Calculated properties

According to DFT-r2SCAN, MgCd2ZnO4 (space group P3m1) has a direction-averaged hole mass mh (harmonic mean) of 0.545 m_0.
At the DFT-PBE level, Pt2GeSi (space group Pmma) (+3% biaxial strain in the (001) plane) shows a longest Ge bond length in the first coordination shell of 2.678 Å and an εzz (z normal to the (001) plane) of -1.776 %.
According to DFT-PBE, marcasite iron(II) disulfide ((001)-plane biaxial strain: +3%) has an a of 4.568 Å, a b lattice parameter of 5.573 Å, a c of 3.343 Å, a calculated density of 4.681 g cm⁻³, an average nearest-neighbour interatomic distance of 2.258 Å and a shortest bond length from S to its first coordination sphere of 2.258 Å. Experimentally, FeS2 (Pnnm) has a = 4.445, b = 5.425, c = 3.386 Å (diffraction, on the paper's own axes). Experimentally, unstrained FeS2 (marcasite, Pnnm) has a density of 4.88 g/cm³ (given as specific gravity).
At the SevenNet-0 (machine-learned potential) level, Au₂Th (space group P6/mmm) (pressure: 4.5 GPa) shows an average volume per atom of 22 Å³/atom. Experimentally, Au2Th (P6/mmm) at ambient pressure has a volume of 22.06 Å³/atom (diffraction).
At the PBE+D3 level, BiHgCa (space group F-43m) shows an average volume per atom of 31 Å³/atom.
At the DFT (LDA) level, In4Ga4SSe7 (space group P3m1) (at 2 GPa) shows a theoretical Eg^dir of 0.435 eV.
According to DFT (LDA), AlGa₃PAs₃ (space group Cm) ((010)-plane biaxial strain: +2.4%) has a theoretical band gap of 0.4 eV.
At the DFT-r2SCAN level, Ru₆Ta₅Ti (space group P2/m) shows a formation energy from the elements of -0.5 eV/atom.
According to SevenNet-l3i5 (machine-learned potential), Sn₂Cu₃Co₃ (space group Amm2) (remark: without LO-TO splitting) has a highest-frequency Γ mode without LO–TO splitting of 215 1/cm.
According to optB88-vdW, cubic K3Sb (space group Fm-3m) (on the lattice of K3Bi) has a lowest Γ-point phonon frequency excluding acoustic modes (imaginary reported as negative) of 58.49 1/cm.
According to DFT (LDA), lithium hexafluoroarsenate (space group R-3) (uniaxially strained by -1% along [11-20]) has a strain energy per atom of 0.190 meV/atom and a σ (uniaxial, tension positive) of -0.577 GPa.
At the DFT-PBEsol level, BiAlO3 (space group I4/mcm) shows an average volume per atom of 11 Å³/atom.
At the PET-OMat-S (machine-learned potential) level, Sr3CdFe2O6 (space group C2/m) (-1.6% biaxial strain in the (100) plane) shows a strain energy per atom of 4.445 meV/atom and an average in-plane normal stress (+ tensile, − compressive) of -3.079 GPa.
According to rev-vdW-DF2, MoWTe₄ (space group P-6m2) (pressure: 1.5 GPa) has an average volume per atom of 25 Å³/atom.
According to revPBE, InTiLa₂O₆ (space group P4/mmm) (remark: doubtful) has a N(E) within ~0.2 eV of EF of 0.468 states/eV per atom.
According to DFT-PBE, Hf₃SrBa₂O₉ (space group Cmmm) (remark: doubtful) has a direction-averaged hole mass mh (harmonic mean) of 1.205 m_0.
According to PBE0, Al₄AsP₃ (space group P-43m) ((111)-plane biaxial strain: -0.75%) has a theoretical band gap of 2.6 eV.
At the DFT-PBEsol level, AlScGaInS₆ (space group R3) shows a calculated density of 3.854 g cm⁻³, an average nearest-neighbour interatomic distance of 2.432 Å, an a of 6.292 Å, a c of 16.92 Å and an average distance from the S site to its 4 nearest neighbors of 2.518 Å.
At the DFT-r2SCAN level, Ga₃O₄ (space group Fd-3m) (uniaxially strained by +0.8% along [001]) shows a theoretical band gap of 0.0 eV.
At the DFT (LDA) level, CuAu-ordered Ga₂SbAs (space group P-4m2) shows a shear modulus (VRH average) of 36.66 GPa, a Hill Young's modulus EH of 92.47 GPa, an elastic tensor component C11 of 118.8 GPa, an elastic tensor component C12 of 27.75 GPa, an elastic tensor component C13 of 47.07 GPa and an elastic tensor component C33 of 99.17 GPa.
At the PBE+D3(BJ) level, ReSTe (space group P6₃mc) shows a calculated density of 9.652 g cm⁻³, an average nearest-neighbour interatomic distance of 2.500 Å, an a of 3.236 Å, a c of 13.12 Å and an average distance from the Re site to its 6 nearest neighbors of 2.571 Å.
According to DFT-PBE, Sn₂GePb (space group Pmm2) (remark: without LO-TO splitting) has a highest-frequency Γ mode without LO–TO splitting of 190 1/cm.
According to DFT-PBE, a sheet of GST124 has a lowest Γ-point phonon frequency excluding acoustic modes (imaginary reported as negative) of 32.23 1/cm.
At the HSEsol level, WTiO₅ (space group I4mm) shows a theoretical band gap of 2.0 eV.